Stillinger-Weber (force field) predicts that wurtzite CdS (-1% biaxial strain in the (10-10) plane) has a mean atomic volume of 24.5 Å³/atom. Experimentally, unstrained CdS (P63mc) has a volume of 25.12 Å³/atom (diffraction). DFT (PBEsol) gives Pb7S5Te2 (C2/m) a mean atomic volume of 27.8 Å³/atom. DFT (PBE) predicts that Ti8BiO7 (Cmmm) (-1.2% biaxial strain in the (001) plane) has a mean atomic volume of 12.4 Å³/atom. DFT (PBEsol) predicts that RhPt2Ni (P3m1) has a mean atomic volume of 13.8 Å³/atom. PBE+D4 predicts that MgCdZn2O4 (Amm2) (-0.75% uniaxial strain along [010]) has a mean atomic volume of 13.8 Å³/atom. PET-OMAD-S (machine-learned potential) predicts that InSbS4 (Cmmm) (at 4 GPa) has a mean atomic volume of 22.1 Å³/atom. SevenNet-0+D3(BJ) (machine-learned potential) gives CuLaO2 (R-3m) (remark: doubtful: it relaxed to a cell whose proportions differ from the given one's by over 8%) a mean atomic volume of 12.8 Å³/atom. PBE+D3(BJ) predicts that MoSeS (C2/m) (-2% biaxial strain in the (100) plane) has a mean atomic volume of 18.0 Å³/atom. MS2 gives Ti3W2VN6 (Amm2) (at 6 GPa) a mean atomic volume of 9.3 Å³/atom. GFN1-xTB (tight binding) gives Mo6PbSe4S4 (P-1) (+1% biaxial strain in the (001) plane) a mean atomic volume of 21.2 Å³/atom. LAK predicts that SiGe (R-3m) has a mean atomic volume of 22.1 Å³/atom. rev-vdW-DF2 predicts that CdCl2-type NiI2 (R-3m) (remark: not the ground state) has a mean atomic volume of 28.8 Å³/atom.